First-principles data

r2SCAN gives Pd2V8O15 (space group C2/c, No. 15) a ρ_calc of 5.57 g/cc, an energy relative to competing phases of 192 meV atom⁻¹, a cohesive energy (E_coh) of 5.78 eV atom⁻¹ and a N(E_F) of 0.21 per eV per atom.
Experiment gives BaSnO3 (Pm-3m) a volume of 13.87 Å³/atom (diffraction). r2SCAN predicts that barium stannate (space group R-3, No. 148) has an average volume per atom of 16.2 Å3/atom.
Measurements on SnS2 (P-3m1) find a cohesive energy of 3.49 eV per atom (heats of formation). AFQMC on cohesion (with the RPA's size correction) predicts that tin disulfide (space group R-3m, No. 166) has an AFQMC atomization energy per atom of 3.656 eV atom⁻¹ and a correlation share of E_coh of 52 %.
r2SCAN+U predicts that the (210) surface of MgFeO(BO3) (space group Pnma, No. 62) has an E_vac − E_VBM of 6.27 eV.
HSE06 gives Li4BaAs2 (space group R-3m, No. 166) a calculated E_gap of 1.23 eV.
r2SCAN gives Lu6WO12 (space group R-3, No. 148) an average volume per atom of 12.8 Å3/atom.
r2SCAN predicts that FeCo2Al4 (space group I4/mmm) has an E_f of -0.33 eV atom⁻¹.
the RPA on the bulk modulus (on r2SCAN's orbitals) gives B27 titanium monosilicide a random phase approximation (RPA) bulk modulus B of 147 GPa.
r2SCAN gives MgBe2Se3 (space group Cmc21, No. 36) a G-modulus of 36 GPa and an elastic modulus of 91 GPa.
r2SCAN+rVV10 predicts that Na2ZrTeO6 (space group P21/c, No. 14) has a net spin moment of 0.00 μB/atom.
r2SCAN+rVV10 gives Ga2VSe4 (space group P-3m1, No. 164) a ρ_calc of 5.14 g/cc, an energy relative to competing phases of -1 meV atom⁻¹ and a cohesive energy (E_coh) of 3.93 eV atom⁻¹.
r2SCAN predicts that Zn2Si2AsP3 (space group C2, No. 5) has a net spin moment of 0.00 μB/atom.
r2SCAN gives CsNaCdS2 (space group I-4m2, No. 119) a ρ_calc of 3.93 g/cc, an energy relative to competing phases of 6 meV atom⁻¹ and a cohesive energy (E_coh) of 2.90 eV atom⁻¹.
r2SCAN gives HfCoSi3 (space group Cmmm, No. 65) (temperature: 300) (remark: without scattering by electrons; metallic, and in good metals electrons carry most of the heat; the lattice part leaves out scattering by electrons, so may be too high) a LTC in the direction of easiest heat flow at 300 K from the phonon Boltzmann equation at the r2SCAN level of 14.55 W/(m·K), an isotope-pure κ_ph at T = 300 K, averaged over directions (BTE, r2SCAN) of 12.49 W/(m·K), a lattice thermal conductivity κ_a at 300 K from r2SCAN BTE calculations of 14.55 W/(m·K), a phonon thermal conductivity along b at 300 K from r²SCAN Boltzmann transport calculations of 9.37 W/(m·K) and a r2SCAN BTE lattice thermal conductivity along c at 300 K of 13.01 W/(m·K).
PBEsol+DMFT at 600 K with a fixed double counting predicts that Cr3AlC2 (space group P63/mmc, No. 194) has a minimum of the magnetic-ion character at the VBM and at the CBM (DMFT, 0 if gapless or if the gap is set by a wide band) of 0.00 %.
PBEsol gives MnIr4 (space group I4/m, No. 87) a calculated E_gap of 0.00 eV.
HSE06 gives K3I2Br (space group P-3m1, No. 164) a calculated E_gap of 4.86 eV.
r2SCAN gives the (11-3) surface of HfNb6Mo2 (space group C2/m, No. 12) a surface energy γ of 2.32 J/m².
r2SCAN gives La5Sb4S (space group I4/m) (element: Sb) a ¹²¹Sb Mössbauer IS range among sites of 0.00 mm/s and a nuclear quadrupole coupling constant (NQCC) of ¹²¹Sb of 0.23 mm/s.
r2SCAN predicts that Y2MoO6 (space group P212121) has a ρ_calc of 5.30 g/cc, an energy relative to competing phases of 37 meV atom⁻¹ and a cohesive energy (E_coh) of 6.61 eV atom⁻¹.
r2SCAN gives Co5Ga4Ge (space group P4/mmm) (remark: the magnetic order is undecided) a maximum local magnetic moment of 0.93 Bohr magnetons, a saturation magnetization of 0.11 T, an abs(P(E_F)) of 10 % and an energetic preference for ferromagnetism over the lowest-lying alternative ordering of -12 meV per magnetic atom.
r2SCAN gives the (110) surface of Ti2Pd3 (space group Cmcm, No. 63) an E_vac − E_F of 3.95 eV.
r2SCAN predicts that the (110) surface of cubic antiperovskite Na3OCl has a surface energy γ of 0.55 J/m².
r2SCAN predicts that RbGeH (space group P21/m, No. 11) has a net spin moment of 0.00 μB/atom.
HSE06+D3 predicts that C13H7NF4 (space group P-1, No. 2) has a calculated lowest direct bandgap of 3.35 eV, a ρ_calc of 1.59 g/cc and an energy relative to competing phases of 370 meV atom⁻¹.
Measurements on MgSe (Fm-3m) find a bulk modulus of 62.8 GPa (powder, energy-dispersive X-ray diffraction under pressure). r2SCAN gives rock-salt MgSe (space group Fm-3m) a bulk modulus K of 66 GPa.
the RPA on formation and cohesion (on r2SCAN's orbitals) predicts that Y6MoO12 (space group R-3, No. 148) has a formation energy in the random phase approximation of -3.55 eV atom⁻¹ and an E_coh (RPA) of 6.79 eV atom⁻¹.
r2SCAN predicts that Hf2AlSi (space group Amm2, No. 38) has a bulk modulus K of 139 GPa.
HSE06 gives Si2BP (space group I-42d) a calculated E_gap of 0.95 eV.
r2SCAN predicts that the (201) surface of calcium tetraboride (space group P4/mbm, No. 127) has an E_vac − E_F of 3.09 eV.
r2SCAN+rVV10 gives ZrSnF6 (space group P2/c) a net spin moment of 0.00 μB/atom.
r2SCAN+U predicts that Li2FeF5 (space group C2/c, No. 15) has a bulk modulus K of 58 GPa.